According to PBEsol, strontium silicofluoride (SrSiF6) (space group Fm-3m) (lattice fixed to that of SrTiF6) has a computed direct gap E_g,dir of 6.650 eV.
At the DSH level, orthorhombic CZSiS shows a computed direct gap E_g,dir of 3.275 eV. Measurements on it find a smallest direct gap of 3.32 eV (wurtz-stannite, 300 K).
At the r2SCAN level, ordered Rb3AuI0.5Br1.5 (space group C2) (lattice fixed to that of Cs6Au2IBr3) shows a computed direct gap E_g,dir of 3.585 eV.
At the HSE06 level, ordered Sr0.75Ca0.25Br2 (space group I4/mmm) (uniaxial [001] strain of +3%) shows a computed direct gap E_g,dir of 5.124 eV, a strain energy of 5.230 meV/atom and a uniaxial stress σ (positive in tension) of 1.661 GPa.
According to HSE06, ordered GaP0.4As0.2Sb0.4 (space group R3m) has a computed direct gap E_g,dir of 0.279 eV.
At the HSE06 level, ordered Cd0.25Zn0.75O (space group R3m) ((11-20) biaxial strain, ε_∥ = -2.4%, ε_⊥ = 0) shows a computed direct gap E_g,dir of 1.694 eV and an average of the two in-plane principal stresses (tension taken as positive) of -7.852 GPa. Experiment gives Cd0.25Zn0.75O (alloy, P63mc) a band gap of 2.46 eV (film, near-band-edge luminescence).
According to vdW-DF-cx, TiSiC2 (space group P6_3mc) (-3% equibiaxial strain in (10-10)) has a computed direct gap E_g,dir of 0.942 eV.
According to LDA (VWN), cinnabar-type mercury(II) selenide (space group P3_221) has a computed direct gap E_g,dir of 0.835 eV. When HgSe (F-43m) is measured, the band gap is 0.0 eV (zero-gap material).
According to HSE06, Pb2SnSTe2 (space group P3m1) (+1.6% biaxial strain in the (0001) plane, other dimensions held) has a computed direct gap E_g,dir of 0.905 eV, a strain energy of 4.574 meV/atom and an average of the two in-plane principal stresses (tension taken as positive) of 1.439 GPa.
According to MS1, Bi4MgO8 (space group P-1) (+2% equibiaxial strain in (001)) has a computed direct gap E_g,dir of 1.280 eV.
According to HSE06, VNO (space group P21/c) (on the lattice of NbNO) has a computed direct gap E_g,dir of 1.613 eV.
According to LDA, CaMg3Se4 (space group Cm) has a computed direct gap E_g,dir of 2.299 eV.
According to GW (G₀W₀@PBE), HfSi3C4 (space group P-4m2) (lattice fixed to that of TiSi3C4) has a computed direct gap E_g,dir of 1.403 eV.
At the MS1 level, InBNP (space group P3m1) (at p = 2.5 GPa) shows a computed direct gap E_g,dir of 0.189 eV.
At the r2SCAN-L level, In2B2AsP3 (space group Pm) shows a computed direct gap E_g,dir of 0.324 eV.
According to HSE06, calcium magnesium silicide (CaMgSi) (space group F-43m) has a computed direct gap E_g,dir of 1.720 eV. Experimentally, CaMgSi (Pnma) has a band gap of 0.26 eV (photoemission).
According to rSCAN, Ga2InP2As (space group I-4m2) (at p = 1.5 GPa) has a computed direct gap E_g,dir of 1.288 eV.
According to v2-sregTM, silver gallate (AgGaO2) (space group I-42d) (uniaxial [110] strain of +1.2%) has a computed direct gap E_g,dir of 0.291 eV. As measured, unstrained AgGaO2 (β, Pna21) has a band gap of 2.1 eV.
At the r2SCAN level, AlGa2B3N2P4 (space group Cm) (+1.5% equibiaxial strain in (001)) shows a computed direct gap E_g,dir of 0.507 eV.
According to HSE06, B5PAsSb3 (space group R3m) (-0.75% biaxial strain in the (10-10) plane) has a computed direct gap E_g,dir of 1.748 eV, a strain energy of 1.748 meV/atom and an average of the two in-plane principal stresses (tension taken as positive) of -2.405 GPa.
According to HSE06, SnHgAg2S3Se (space group Cm) (uniaxial [010] strain of -2%) has a computed direct gap E_g,dir of 0.867 eV, a strain energy of 1.682 meV/atom and a uniaxial stress σ (positive in tension) of -0.996 GPa.
According to PBEsol, lead indium tantalate (Pb2InTaO6) (space group P4/mmm) has a computed direct gap E_g,dir of 2.277 eV.
At the HSE06 level, ordered In0.4Ga0.4Al0.2P (space group Imm2) shows a computed direct gap E_g,dir of 2.030 eV.
At the DD-RSH-CAM level, Mg2CdRbCsO4 (space group Cm) shows a computed direct gap E_g,dir of 4.641 eV.